Calculated properties

Formula, Space group, Case, Functional, Remark, Result, measured
L12 Ni3Si, -, -, r2SCAN+rVV10, -, volume per atom 10.3 Å³/atom, -
L12 Pt3Pb, Pm-3m, -, EAM (force field), -, G_Hill 7.08 GPa; Hill Young's modulus E_H 20.82 GPa; C11 114.0 GPa; C12 113.1 GPa; C44 21.64 GPa; ν_VRH 0.469, -
GeSc2Se2Te2, R3m, "(0001)-plane biaxial strain: +3%, cell clamped out of plane", rVV10, -, density of states N(E) averaged over approximately E_F ± 0.2 eV 0.252 states/eV per atom; mean biaxial stress (tension positive) 2.748 GPa, -
MnB4, Pnnm, in the ferromagnetic phase, GGA-PBE, -, density of states N(E) averaged over approximately E_F ± 0.4 eV 0.203 states/eV per atom; spin polarisation near the Fermi level -1.20 %; largest local spin magnetic moment μ_spin 0.587 μB, -
TaNbP2, Imm2, -, GGA-PBEsol, -, volume per atom 15.6 Å³/atom, -
InAlPAs, R3m, -, r²SCAN, doubtful, average electron effective mass 0.33 m_0, -
LaCo10Ga3, Fmm2, -, GGA-PBE, -, lattice constant a 11.27 Å; b 11.36 Å; lattice constant c 11.63 Å, -
Hf3Ru2CoAs3, Amm2, +1.5% (001) biaxial strain, GGA-PBE, -, lattice constant a 3.972 Å; b 11.54 Å; lattice constant c 6.343 Å; crystal density 11.66 g/cm^3; mean nearest-neighbour distance 2.543 Å; minimum distance from Ru to its nearest neighbors 2.507 Å, -
Li2TaNbO6, R3, +1.5% (0001) biaxial strain, PET-OMAD-S (machine-learned potential), -, strain energy E_s 4.805 meV per atom; mean biaxial stress (tension positive) 4.570 GPa, -
Pd2Ni2GeSi3, Pm, -1.5% (001) biaxial strain, PET-OMat-S (machine-learned potential), -, volume per atom 13.9 Å³/atom, -
Ga5AlN6, P3m1, +1.6% biaxial strain in the (0001) plane, GFN1-xTB (tight binding), -, strain energy E_s 4.261 meV per atom; mean biaxial stress (tension positive) 3.212 GPa, -
Co3SeSn2S, R3m, -, RPBE, doubtful: it includes the strain energy of another functional's geometry, ΔH_f -0.15 eV/atom, -
Y4SiO8, C2/m, at 1.5 GPa, r²SCAN, -, average electron effective mass 0.57 m_0, -
Ti3AlC2, P6_3/mmc, -, r²SCAN, -, lattice constant a 3.069 Å; lattice constant c 18.63 Å; crystal density 4.252 g/cm^3; mean nearest-neighbour distance 2.230 Å, "a = 3.072 Å (hexagonal MAX phase (312), synchrotron powder XRD), density 4.24 g/cm³ (ceramic)"
TaNb2ReS8, P2/m, -, rev-vdW-DF2, -, volume per atom 18.9 Å³/atom, -
CaRuO3, Cmcm, -, r²SCAN, -, volume per atom 11.1 Å³/atom, CaRuO3 (Pnma): volume 11.29 Å³/atom (diffraction)
wurtzite GaN, P6_3mc, -, r²SCAN, -, theoretical bandgap 2.36 eV, "band gap 3.36 eV (hexagonal, 300 K)"
FeCoSi4, R-3m, -2.4% biaxial strain in the (0001) plane, GGA-PBEsol, -, theoretical bandgap 0.00 eV, -
In2SeS, P-6m2, at 1.5 GPa, PBE+D3, -, theoretical bandgap 0.44 eV, -
AgCrS2, R3m, spins ferromagnetic, GGA-PBE, doubtful: it includes the strain energy of another functional's geometry, ΔH_f -0.57 eV/atom, -
In3AlSbAs3, Pmm2, -, PET-MAD-S 1.6 (machine-learned potential), -, bulk modulus K 54 GPa, -
CrNbO4, Cmmm, -, PET-OMat-S (machine-learned potential), -, bulk modulus K 196 GPa, "CrNbO4 (alloy, P42/mnm): bulk modulus 180 GPa"
Fe2Ga3Al3, P2/m, +1% (001) biaxial strain, GGA-PBE, doubtful, average electron effective mass 0.98 m_0, -
PbNbO3, Pm-3m, -, PET-OMAD-S (machine-learned potential), -, bulk modulus K 177 GPa, -
TiO2, P3_121, -, MACE-MPA-0+D3(BJ) (machine-learned potential), -, bulk modulus K 14 GPa, "TiO2 (rutile, P42/mnm): bulk modulus 211.5 GPa (adiabatic)"
NiPt, R-3m, -, GGA-PBEsol, -, lattice constant a 2.677 Å; lattice constant c 12.56 Å; crystal density 16.21 g/cm^3; mean nearest-neighbour distance 2.603 Å, -
InAl2BN4, Pm, -, GGA-PBE, -, crystal density 4.575 g/cm^3; mean nearest-neighbour distance 1.764 Å; lattice constant a 5.045 Å; b 3.132 Å; lattice constant c 5.414 Å; conventional-cell β 91.55 degrees, -
AlB5P6, Cm, -, PBE+D3(BJ), -, theoretical bandgap 0.99 eV, -
MnTe, P6_3/mmc, [0001]–[1-100] shear strain: +0.75%, GGA-PBEsol, -, mean nearest-neighbour distance 2.773 Å; minimum distance from Mn to its nearest neighbors 2.772 Å, -
MgZn4O5, Imm2, -, LDA, -, theoretical direct band gap 1.040 eV, "Zn0.8Mg0.2O (alloy, Fm-3m): smallest direct gap 4.73 eV (film, abstract says band gap)"
cubic perovskite PbGeO3, -, -, MACE-MPA-0 (machine-learned potential), -, longitudinal sound velocity v_l (polycrystalline) 5.636 km/s; S-wave velocity of the polycrystalline material 3.102 km/s; Debye temperature derived from elastic moduli 449.9 K, -
Zn6MnO8, Fm-3m, -, WC, -, largest local spin magnetic moment μ_spin 2.579 μB, -